Computed values

Formula  Symmetry  Case  Functional  Result  experimental value
BiSBr  P3m1  -  HSE06+D3  calculated smallest direct gap 2.493 eV  BiSBr (Pnma): smallest direct gap = 1.97 eV (nanostructure, diffuse reflectance)
CrMo3Ru2  R-3m  biaxially strained by +2.4% in the (11-20) plane, cell otherwise fixed  HSE06  lowest optical phonon at the zone centre (negative if imaginary) 60.80 cm⁻¹  -
SrIrRhB2  I-4m2  -  r2SCAN  volume 16.2 Å³/atom  -
Ba2GaSbO6  Fm-3m  -  PBEsol  energy of formation -2.27 eV/atom  -
Pb4ZnCuO6  C2/m  in the Ba4ZnCuO6 lattice  r2SCAN  calculated band gap 0.30 eV  -
Sc3Ru2Pt  P4/mmm  -  HSE06  calculated band gap 0.00 eV  -
RuPdNi2Ge2  P4mm  -  PBEsol  bulk modulus 209 GPa  -
CaPt3P  P4mm  -  vdW-DF2  density of states within about 0.2 eV of the Fermi level 0.602 states/eV per atom  -